Calculated properties

[PBE+U] orthorhombic perovskite dysprosium cobaltate: a = 5.467 Å, unit-cell edge length b = 7.410 Å, c-axis length = 5.165 Å [lab value: a = 5.41, b = 7.397, c = 5.17 Å (diffraction, on the paper's own axes)]
[PBE] LuYSi2O7 [C2]: a = 6.844 Å, unit-cell edge length b = 8.955 Å, c-axis length = 4.767 Å, D_calc = 5.022 g/cc, mean NN distance = 1.750 Å, conventional unit cell angle β = 102.1 degrees
[PBEsol] tetragonal lead(II) titanate [P4mm]: a = 3.875 Å, c-axis length = 4.191 Å, D_calc = 7.996 g/cc, mean NN distance = 1.999 Å, minimum nearest-neighbour distance for Pb = 2.509 Å [lab value: a = 3.904, c = 4.15 Å (tetragonal perovskite, 298 K), density = 7.96 g/cm³]
[r2SCAN] MoWZr2N4 [Cm], -1% biaxial strain in the (001) plane: a = 12.58 Å, unit-cell edge length b = 2.961 Å, c-axis length = 5.134 Å, D_calc = 9.780 g/cc, mean NN distance = 2.195 Å, shortest Zr–X distance (X in the first shell) = 2.230 Å
[PBE] AgLi4Br5 [I4/mmm], at 1 GPa: a = 3.934 Å, c-axis length = 27.77 Å, D_calc = 4.135 g/cc, mean NN distance = 2.702 Å, shortest Br–X distance (X in the first shell) = 2.676 Å, maximum first-shell bond length around bromine = 2.928 Å
[PBE] Sn3GeSi2N8 [Pm]: a = 8.333 Å, unit-cell edge length b = 3.207 Å, c-axis length = 8.391 Å, D_calc = 5.054 g/cc, mean NN distance = 1.853 Å, conventional unit cell angle β = 119.0 degrees
[PBEsol] kesterite copper zinc tin sulphide, +1.6% biaxial strain in the (001) plane: a = 5.468 Å, c-axis length = 10.55 Å, D_calc = 4.628 g/cc, mean NN distance = 2.316 Å, shortest Cu–X distance (X in the first shell) = 2.290 Å, maximum first-shell bond length around copper = 2.292 Å [lab value: unstrained Cu2ZnSnS4 (I-4): a = 5.411, c = 10.831 Å (powder, XRD), density = 4.404 g/cm³ (single crystal)]
[PBEsol] SnTaS4 [Cmmm], at 3 GPa: a = 8.335 Å, unit-cell edge length b = 8.231 Å, c-axis length = 3.676 Å, D_calc = 5.636 g/cc, mean NN distance = 2.431 Å, average distance from the Ta site to its 6 nearest neighbors = 2.424 Å
[PBE] NbTi2N3 [P-3m1], -1% biaxial strain in the (0001) plane: a = 3.006 Å, c-axis length = 7.571 Å, D_calc = 6.465 g/cc, mean NN distance = 2.129 Å, shortest Nb–X distance (X in the first shell) = 2.199 Å, maximum first-shell bond length around niobium = 2.199 Å
[PBE] Ga7N3As3Sb [R3m]: a = 3.753 Å, c-axis length = 65.97 Å, D_calc = 5.427 g/cc, mean NN distance = 2.180 Å
[LDA] InGa7P8 [P3m1], +3% biaxial strain in the (0001) plane: a = 3.953 Å, c-axis length = 25.10 Å, D_calc = 4.159 g/cc, mean NN distance = 2.362 Å, shortest P–X distance (X in the first shell) = 2.338 Å, maximum first-shell bond length around phosphorus = 2.525 Å
[PBE] LaTe3, sheet: a = 4.428 Å, mean NN distance = 3.200 Å, z_max − z_min of the atomic positions = 9.578 Å, shortest La–X distance (X in the first shell) = 3.269 Å, maximum first-shell bond length around lanthanum = 3.436 Å